Calculations on GdNaSe₂ (space group R3̄m) with WC yield a net magnetic moment of 1.8 μB per atom.
Calculations on ordered Nb₀.₁₂₅Ta₀.₈₇₅ (space group P4/mmm) with r²SCAN yield a lowest optical phonon at the zone centre (negative if imaginary) of 93.09 cm⁻¹.
Calculations on Ba₄TeO₃ (space group Pm3̄m) with mTASK yield a mean electron effective mass of 0.49 electron masses.
Calculations on ZnAu₂SiSe₄ (space group I4̄) with evGW0@r2SCAN yield a computed smallest direct gap of 0.719 eV.
With GGA-PBEsol, we obtain for Hf₄CB₃ (space group P4/mmm) a bulk modulus of 193 GPa.
With MGGAC, we obtain for Al₂AgLiS₄ (space group I4̄) a computed band gap of 3.6 eV.
With PET-MAD-S 1.6 (machine-learned potential), we obtain for SrIrCuZn (space group R3m) (-1.5% uniaxial strain along [1-100]) a volume of 21 Å³ per atom.
With GGA-PBEsol, we obtain for MgInF₃ (space group Pm3̄m) a volume of 13 Å³ per atom.
Calculations on lithium aluminum disulfide (LiAlS₂) (space group P3̄m1) with GGA-PBEsol yield a lowest optical phonon at the zone centre (negative if imaginary) of 194.2 cm⁻¹, a mean electronic relative permittivity of 6.006, a long-wavelength refractive index (mean over directions) of 2.451 and a birefringence (extraordinary less ordinary index) of -0.168.
As measured, PtTe2 (P-3m1) has a volume of 24.43 Å³/atom (diffraction). With rVV10, we obtain for moncheite (platinum ditelluride) a volume of 27 Å³ per atom.
With GGA-PBEsol, we obtain for TaCu3Al2 (space group P4/mmm) a bulk modulus of 158 GPa.
Calculations on SrBaAsI (space group R3m) (-0.8% biaxial strain in the (11-20) plane) with MACE-MPA-0 (machine-learned potential) (remark: without LO-TO splitting) yield a highest zone-center phonon frequency of 137 cm⁻¹.
With SevenNet-l3i5+D3(BJ) (machine-learned potential), we obtain for Ba2CaB2SeS5 (space group Cm) a formation energy of -1.5 eV per atom.
With r²SCAN, we obtain for Ba₃AsBr₃ (space group Pm3̄m) (on the lattice of Sr3AsBr3) (remark: doubtful) a mean electronic relative permittivity of 5.608 and a long-wavelength refractive index (mean over directions) of 2.368.
Calculations on Ga₂Al₂ScN₅ (space group R3m) with HSE yield a computed band gap of 3.6 eV.
With vdW-DF-cx, we obtain for tin tetrachloride (SnCl₄) (space group I4̄2m) a lowest optical phonon at the zone centre (negative if imaginary) of 60.17 cm⁻¹.
Calculations on Zn₂Mg₂Se₃Te (space group Cm) with HSE yield a computed band gap of 2.0 eV.
With r²SCAN, we obtain for LaKSeTe (space group R3m) a formation energy of -1.9 eV per atom.
Calculations on AlPdRh₂ (space group I4/mmm) (on the lattice of Rh2PdSn) with GGA-PBEsol yield a computed band gap of 0.0 eV.
With LC-ωPBE, we obtain for ZrBi₂O₅ (space group Cmc2₁) a computed smallest direct gap of 8.742 eV.
Calculations on Cu₄IrHf (space group F4̄3m) with GGA-PBEsol yield a volume of 13 Å³ per atom.
With GGA-PBEsol, we obtain for MgScAlHfN4 (space group P2/m) a longitudinal speed of sound in a polycrystal of 7.878 km/s, a transverse speed of sound in a polycrystal of 4.721 km/s and an elastic Debye temperature of 713.8 K.
Calculations on Rb2CuF5 (space group P4/mmm) with HSE (remark: not the ground state) yield a volume of 19 Å³ per atom.
Calculations on ScLiGa2 (space group R-3m) with GGA-PBEsol yield a lowest optical phonon at the zone centre (negative if imaginary) of 150.7 cm⁻¹, a resistivity from phonons at 300 K (in the basal plane) of 33.88 μΩ cm, a resistivity from phonons at 300 K (along c) of 25.64 μΩ cm, an electron-phonon coupling constant λ of 0.417 and an electrons' mean free path at 300 K of 6.397 nm.
With r2SCAN+rVV10, we obtain for WOF₃ (space group Cmcm) (+1.6% biaxial strain in the (100) plane) a lowest optical phonon at the zone centre (negative if imaginary) of 101.0 cm⁻¹.
Calculations on MoNb₂ZrS₈ (space group P3m1) with r2SCAN+D3(BJ) (remark: doubtful: two programs disagree under rVV10) yield a density of states within about 0.4 eV of the Fermi level of 0.293 states/eV per atom.
In experiments on unstrained SiO2 (phase not stated), the band gap is 9.0 eV (300 K). With HSE, we obtain for silica (SiO₂) (space group Ibam) (-1.2% uniaxial strain along [100]) a computed band gap of 7.7 eV.
With GGA-PBEsol, we obtain for SnCdSeO₆ (space group P312) a bulk modulus of 125 GPa.
Calculations on BiMgS₂I (space group C2/m) with LDA yield a volume of 25 Å³ per atom.
With rVV10, we obtain for HfSn2S5Se (space group P3m1) a formation energy of -0.9 eV per atom.
With r²SCAN, we obtain for Sc₃N (space group P6₃/mcm) a volume of 19 Å³ per atom.
With GGA-PBEsol, we obtain for Sn₂Cd₃Se₂Te₃ (space group R3m) (remark: without LO-TO splitting) a highest zone-center phonon frequency of 148 cm⁻¹.